{"formula": "PtTa", "sg": "R-3m", "xc": "PET-OMat-S (machine-learned potential)", "Voigt–Reuss–Hill shear modulus [GPa]": 65.94, "Hill-averaged Young's modulus [GPa]": 179.3, "relative total energy (P4/mmm phase taken as zero) [meV/atom]": 298.6, "isotropic Poisson ratio (VRH)": 0.360, "polycrystalline longitudinal sound velocity [km s⁻¹]": 4.013, "transverse sound velocity vt of the polycrystalline aggregate [km s⁻¹]": 1.878}
{"formula": "ZnFeLu2O6", "sg": "R-3", "xc": "MACE-MPA-0 (machine-learned potential)", "Voigt–Reuss–Hill shear modulus [GPa]": 42.34, "Hill-averaged Young's modulus [GPa]": 112.9, "single-crystal elastic constant C11 [GPa]": 225.1, "single-crystal elastic constant C12 [GPa]": 130.7, "single-crystal elastic constant C13 [GPa]": 54.69, "single-crystal elastic constant C33 [GPa]": 142.4}
{"formula": "Zn2Ge2PAs3", "sg": "C2", "xc": "MACE-MPA-0+D3(BJ) (machine-learned potential)", "Voigt–Reuss–Hill shear modulus [GPa]": 29.77, "Hill-averaged Young's modulus [GPa]": 78.96, "highest Γ-point phonon frequency of the simulation cell [cm-1]": 352.3, "isotropic Poisson ratio (VRH)": 0.326, "polycrystalline longitudinal sound velocity [km s⁻¹]": 4.777, "transverse sound velocity vt of the polycrystalline aggregate [km s⁻¹]": 2.426}
{"formula": "Zn4SSe2Te", "sg": "Cm", "xc": "Stillinger-Weber (force field)", "Voigt–Reuss–Hill shear modulus [GPa]": 33.48, "Hill-averaged Young's modulus [GPa]": 88.06, "isotropic Poisson ratio (VRH)": 0.315, "polycrystalline longitudinal sound velocity [km s⁻¹]": 4.930, "transverse sound velocity vt of the polycrystalline aggregate [km s⁻¹]": 2.561, "elastic-constant Debye temperature TD [K]": 297.7}
{"formula": "LiRu3Si2", "sg": "P4/mmm", "xc": "PET-MAD-S 1.6 (machine-learned potential)", "Voigt–Reuss–Hill shear modulus [GPa]": 94.14, "Hill-averaged Young's modulus [GPa]": 235.7, "single-crystal elastic constant C11 [GPa]": 348.8, "single-crystal elastic constant C12 [GPa]": 136.6, "single-crystal elastic constant C13 [GPa]": 76.91, "single-crystal elastic constant C33 [GPa]": 211.2}
{"formula": "Mo2ZrTi2", "sg": "R-3m", "xc": "EAM (force field)", "Voigt–Reuss–Hill shear modulus [GPa]": 59.21, "Hill-averaged Young's modulus [GPa]": 157.0, "single-crystal elastic constant C11 [GPa]": 257.3, "single-crystal elastic constant C12 [GPa]": 113.1, "single-crystal elastic constant C13 [GPa]": 85.27, "single-crystal elastic constant C33 [GPa]": 268.1}
{"formula": "Ag2LaSrSi2", "sg": "P-3m1", "xc": "SevenNet-l3i5 (machine-learned potential)", "Voigt–Reuss–Hill shear modulus [GPa]": 22.92, "Hill-averaged Young's modulus [GPa]": 60.19, "single-crystal elastic constant C11 [GPa]": 105.2, "single-crystal elastic constant C12 [GPa]": 54.16, "single-crystal elastic constant C13 [GPa]": 38.85, "single-crystal elastic constant C33 [GPa]": 51.88}
{"formula": "CdCsP", "sg": "P-6m2", "xc": "PET-OMat-S (machine-learned potential)", "Voigt–Reuss–Hill shear modulus [GPa]": 17.15, "Hill-averaged Young's modulus [GPa]": 41.88, "single-crystal elastic constant C11 [GPa]": 70.62, "single-crystal elastic constant C12 [GPa]": 19.16, "single-crystal elastic constant C13 [GPa]": 6.53, "single-crystal elastic constant C33 [GPa]": 35.95}
{"formula": "TaWMo2P4", "sg": "Fmm2", "xc": "PET-OMat-S (machine-learned potential)", "Voigt–Reuss–Hill shear modulus [GPa]": 134.9, "Hill-averaged Young's modulus [GPa]": 332.8, "isotropic Poisson ratio (VRH)": 0.233, "polycrystalline longitudinal sound velocity [km s⁻¹]": 6.394, "transverse sound velocity vt of the polycrystalline aggregate [km s⁻¹]": 3.771, "elastic-constant Debye temperature TD [K]": 505.7}
{"formula": "perovskite potassium tantalate", "case": "optimized from Pm-3m input geometry", "measured": "shear modulus 124 GPa, Young's modulus 316 GPa, C11 434.4 GPa (cubic perovskite, single crystal, Brillouin scattering), C12 103 GPa (cubic, single crystal, 298 K), C44 99 GPa (cubic perovskite, single crystal, Brillouin scattering)", "xc": "r2SCAN", "Voigt–Reuss–Hill shear modulus [GPa]": 135.0, "Hill-averaged Young's modulus [GPa]": 333.6, "single-crystal elastic constant C11 [GPa]": 462.9, "single-crystal elastic constant C12 [GPa]": 84.03, "single-crystal elastic constant C44 [GPa]": 107.3}
{"formula": "MgBa2Se2Cl2", "sg": "I4/mmm", "xc": "PET-OMAD-S (machine-learned potential)", "Voigt–Reuss–Hill shear modulus [GPa]": 15.40, "Hill-averaged Young's modulus [GPa]": 40.47, "single-crystal elastic constant C11 [GPa]": 68.62, "single-crystal elastic constant C12 [GPa]": 15.58, "single-crystal elastic constant C13 [GPa]": 22.88, "single-crystal elastic constant C33 [GPa]": 67.19}
{"formula": "SrB2ZrS3O3", "sg": "P1", "xc": "MACE-MPA-0 (machine-learned potential)", "Voigt–Reuss–Hill shear modulus [GPa]": 27.34, "Hill-averaged Young's modulus [GPa]": 72.14, "isotropic Poisson ratio (VRH)": 0.319, "polycrystalline longitudinal sound velocity [km s⁻¹]": 5.477, "transverse sound velocity vt of the polycrystalline aggregate [km s⁻¹]": 2.823, "elastic-constant Debye temperature TD [K]": 368.3}
{"formula": "Mg2LiNTe", "sg": "P4/mmm", "xc": "PET-OMAD-S (machine-learned potential)", "Voigt–Reuss–Hill shear modulus [GPa]": 53.05, "Hill-averaged Young's modulus [GPa]": 127.2, "single-crystal elastic constant C11 [GPa]": 147.9, "single-crystal elastic constant C12 [GPa]": 45.04, "single-crystal elastic constant C13 [GPa]": 40.90, "single-crystal elastic constant C33 [GPa]": 97.58}
{"formula": "BaAgI2Br", "sg": "C2", "xc": "PET-OMat-S (machine-learned potential)", "Voigt–Reuss–Hill shear modulus [GPa]": 4.57, "Hill-averaged Young's modulus [GPa]": 12.48, "highest Γ-point phonon frequency of the simulation cell [cm-1]": 128.5, "formation energy referenced to the C2/m phases of BaAgI3 and BaAgBr3 [meV/atom]": 9.604, "isotropic Poisson ratio (VRH)": 0.365, "polycrystalline longitudinal sound velocity [km s⁻¹]": 2.128}
{"formula": "AlIn3P3Sb", "sg": "R3m", "xc": "PET-OMAD-S (machine-learned potential)", "Voigt–Reuss–Hill shear modulus [GPa]": 27.65, "Hill-averaged Young's modulus [GPa]": 72.00, "single-crystal elastic constant C11 [GPa]": 102.0, "single-crystal elastic constant C12 [GPa]": 40.20, "single-crystal elastic constant C13 [GPa]": 37.34, "single-crystal elastic constant C33 [GPa]": 111.7}
{"formula": "Sn2Si2CGe3", "sg": "Cm", "xc": "PET-OMAD-S (machine-learned potential)", "Voigt–Reuss–Hill shear modulus [GPa]": 39.36, "Hill-averaged Young's modulus [GPa]": 100.5, "isotropic Poisson ratio (VRH)": 0.277, "Vickers hardness HV from an empirical formula [GPa]": 5.944, "polycrystalline longitudinal sound velocity [km s⁻¹]": 5.001, "transverse sound velocity vt of the polycrystalline aggregate [km s⁻¹]": 2.776}
{"formula": "In2Ir", "sg": "I4/mcm", "xc": "PBEsol", "Voigt–Reuss–Hill shear modulus [GPa]": 45.62, "Hill-averaged Young's modulus [GPa]": 120.9, "single-crystal elastic constant C11 [GPa]": 160.9, "single-crystal elastic constant C12 [GPa]": 115.1, "single-crystal elastic constant C13 [GPa]": 74.25, "single-crystal elastic constant C33 [GPa]": 191.7}
{"formula": "GaNaK2I4", "sg": "P2/m", "xc": "PET-OMat-S (machine-learned potential)", "Voigt–Reuss–Hill shear modulus [GPa]": 6.63, "Hill-averaged Young's modulus [GPa]": 16.95, "isotropic Poisson ratio (VRH)": 0.279, "polycrystalline longitudinal sound velocity [km s⁻¹]": 2.511, "transverse sound velocity vt of the polycrystalline aggregate [km s⁻¹]": 1.390, "elastic-constant Debye temperature TD [K]": 133.6}
{"formula": "Zn5HgMg2S8", "sg": "P3m1", "xc": "PET-OMat-S+D3(BJ) (machine-learned potential)", "Voigt–Reuss–Hill shear modulus [GPa]": 24.84, "Hill-averaged Young's modulus [GPa]": 66.44, "single-crystal elastic constant C11 [GPa]": 102.3, "single-crystal elastic constant C12 [GPa]": 52.71, "single-crystal elastic constant C13 [GPa]": 44.35, "single-crystal elastic constant C33 [GPa]": 126.4}
{"formula": "Bi2Ba2S5", "sg": "C2/m", "xc": "PBEsol", "Voigt–Reuss–Hill shear modulus [GPa]": 19.27, "Hill-averaged Young's modulus [GPa]": 51.45, "isotropic Poisson ratio (VRH)": 0.335, "polycrystalline longitudinal sound velocity [km s⁻¹]": 3.807, "transverse sound velocity vt of the polycrystalline aggregate [km s⁻¹]": 1.896, "elastic-constant Debye temperature TD [K]": 205.3}
{"formula": "Co3Rh", "sg": "Pm-3m", "xc": "PET-OMat-S (machine-learned potential)", "Voigt–Reuss–Hill shear modulus [GPa]": 86.51, "Hill-averaged Young's modulus [GPa]": 208.9, "single-crystal elastic constant C11 [GPa]": 182.1, "single-crystal elastic constant C12 [GPa]": 87.67, "single-crystal elastic constant C44 [GPa]": 129.7, "isotropic Poisson ratio (VRH)": 0.208}
{"formula": "ordered Ba0.5Sr0.5Au2", "sg": "P6/mmm", "xc": "PET-OMat-S (machine-learned potential)", "Voigt–Reuss–Hill shear modulus [GPa]": 13.87, "Hill-averaged Young's modulus [GPa]": 37.78, "single-crystal elastic constant C11 [GPa]": 83.71, "single-crystal elastic constant C12 [GPa]": 64.42, "single-crystal elastic constant C13 [GPa]": 28.99, "single-crystal elastic constant C33 [GPa]": 44.18}
{"formula": "RbLi2PSe2S2", "sg": "Fmm2", "xc": "PBEsol", "Voigt–Reuss–Hill shear modulus [GPa]": 12.94, "Hill-averaged Young's modulus [GPa]": 33.50, "highest Γ-point phonon frequency of the simulation cell [cm-1]": 533.9, "formation energy referenced to the I-42m phases of Li2RbPS4 and Li2RbPSe4 [meV/atom]": 3.916, "isotropic Poisson ratio (VRH)": 0.295, "polycrystalline longitudinal sound velocity [km s⁻¹]": 3.770}
{"formula": "AuRbKBr3F", "sg": "Pm", "xc": "SevenNet-l3i5 (machine-learned potential)", "Voigt–Reuss–Hill shear modulus [GPa]": 3.55, "Hill-averaged Young's modulus [GPa]": 9.24, "isotropic Poisson ratio (VRH)": 0.301, "polycrystalline longitudinal sound velocity [km s⁻¹]": 1.719, "transverse sound velocity vt of the polycrystalline aggregate [km s⁻¹]": 0.918, "elastic-constant Debye temperature TD [K]": 95.51}
{"formula": "Bi4SnSe7", "sg": "P-3m1", "xc": "vdW-DF-cx", "Voigt–Reuss–Hill shear modulus [GPa]": 28.46, "Hill-averaged Young's modulus [GPa]": 71.62, "single-crystal elastic constant C11 [GPa]": 94.63, "single-crystal elastic constant C12 [GPa]": 26.41, "single-crystal elastic constant C13 [GPa]": 35.61}
{"formula": "SrHfPtAs2", "sg": "I-4m2", "xc": "PBEsol", "Voigt–Reuss–Hill shear modulus [GPa]": 16.32, "Hill-averaged Young's modulus [GPa]": 45.55, "single-crystal elastic constant C11 [GPa]": 114.8, "single-crystal elastic constant C12 [GPa]": 82.16, "single-crystal elastic constant C13 [GPa]": 48.95, "single-crystal elastic constant C33 [GPa]": 86.10}
{"formula": "TlRbKI3", "sg": "C2/c", "xc": "PET-MAD-S 1.6 (machine-learned potential)", "Voigt–Reuss–Hill shear modulus [GPa]": 6.01, "Hill-averaged Young's modulus [GPa]": 15.45, "highest Γ-point phonon frequency of the simulation cell [cm-1]": 112.3, "formation energy referenced to the Immm phases of K2TlI3 and Rb2TlI3 [meV/atom]": 1.793, "isotropic Poisson ratio (VRH)": 0.285, "polycrystalline longitudinal sound velocity [km s⁻¹]": 2.168}
{"formula": "Ta4AuSiC2", "sg": "P-6m2", "xc": "PET-MAD-S 1.6 (machine-learned potential)", "Voigt–Reuss–Hill shear modulus [GPa]": 86.77, "Hill-averaged Young's modulus [GPa]": 228.7, "single-crystal elastic constant C11 [GPa]": 288.2, "single-crystal elastic constant C12 [GPa]": 125.8, "single-crystal elastic constant C13 [GPa]": 186.6, "single-crystal elastic constant C33 [GPa]": 354.1}
{"formula": "Sr4ZnO5", "sg": "I4/mmm", "xc": "PBEsol", "Voigt–Reuss–Hill shear modulus [GPa]": 55.22, "Hill-averaged Young's modulus [GPa]": 137.9, "single-crystal elastic constant C11 [GPa]": 161.7, "single-crystal elastic constant C12 [GPa]": 58.92, "single-crystal elastic constant C13 [GPa]": 51.24}
{"formula": "Sr2SiO4", "sg": "Fddd", "xc": "PBEsol", "Voigt–Reuss–Hill shear modulus [GPa]": 30.78, "Hill-averaged Young's modulus [GPa]": 82.99, "isotropic Poisson ratio (VRH)": 0.348, "polycrystalline longitudinal sound velocity [km s⁻¹]": 5.570, "transverse sound velocity vt of the polycrystalline aggregate [km s⁻¹]": 2.690}
{"formula": "ordered Cu2Te0.5Se2.5", "sg": "I4/m", "xc": "SevenNet-l3i5 (machine-learned potential)", "Voigt–Reuss–Hill shear modulus [GPa]": 25.74, "Hill-averaged Young's modulus [GPa]": 69.54, "single-crystal elastic constant C11 [GPa]": 127.9, "single-crystal elastic constant C12 [GPa]": 59.33, "single-crystal elastic constant C13 [GPa]": 50.30, "single-crystal elastic constant C33 [GPa]": 124.5}
{"formula": "Ag2ZnSiTe4", "sg": "I-4", "xc": "PET-OMat-S (machine-learned potential)", "Voigt–Reuss–Hill shear modulus [GPa]": 15.83, "Hill-averaged Young's modulus [GPa]": 42.10, "single-crystal elastic constant C11 [GPa]": 56.60, "single-crystal elastic constant C12 [GPa]": 35.14, "single-crystal elastic constant C13 [GPa]": 34.61, "single-crystal elastic constant C33 [GPa]": 50.28}